DFT results

Zr3Al (space group Pm-3m) was studied in DFT-r2SCAN, where its cell volume per atom equals 21 Å^3/atom. As measured, Zr3Al (Pm-3m) has a volume of 21.18 Å³/atom (diffraction).
Ag4Ca3Si4 (space group Immm, #71) was studied in DFT-r2SCAN, where its cell volume per atom equals 21 Å^3/atom.
Cs2(SH)Cl (space group P4/nmm) was studied in r2SCAN+rVV10, where its cell volume per atom equals 29 Å^3/atom.
CuS6Tl2 (space group C2/c, #15) was studied in r2SCAN+rVV10, where its cell volume per atom equals 29 Å^3/atom.
Li4O6RhZr (space group C2, #5) was studied in DFT-r2SCAN, where its cell volume per atom equals 10 Å^3/atom.
AsFr2Rb (space group P6_3/mmc, #194) was studied in r2SCAN+rVV10, where its cell volume per atom equals 47 Å^3/atom.
Within DFT-r2SCAN, NSc3Si (space group Pm-3m, #221) is found to have a cell volume per atom of 16 Å^3/atom.
Within DFT-r2SCAN, PdPtZn4 (space group C2/m, #12) is found to have a cell volume per atom of 14 Å^3/atom.
Within r2SCAN+U, Cs(UO2)2(C2O4)2(OH)·H2O (space group P2_1/m, #11) is found to have a cell volume per atom of 15 Å^3/atom.
Ag8Ba3Zn3 (space group Immm, #71) was studied in DFT-r2SCAN, where its cell volume per atom equals 24 Å^3/atom.
Within DFT-r2SCAN, CrMnPd6 (space group P4/mmm, #123) is found to have a cell volume per atom of 15 Å^3/atom.
Within DFT-r2SCAN, CoMgSc2 (space group P4/mmm, #123) is found to have a cell volume per atom of 20 Å^3/atom.
MgNi9V2 (space group P4/mmm, #123) was studied in DFT-r2SCAN, where its cell volume per atom equals 11 Å^3/atom.
Within r2SCAN+U, CrF6In (space group R-3, #148) is found to have a cell volume per atom of 13 Å^3/atom.
MnFe (space group P4/mmm) was studied in DFT-r2SCAN, where its cell volume per atom equals 13 Å^3/atom.
Within r2SCAN+rVV10, SmB6O8[B(OH)3](OH)5 (space group P-1) is found to have a cell volume per atom of 9 Å^3/atom.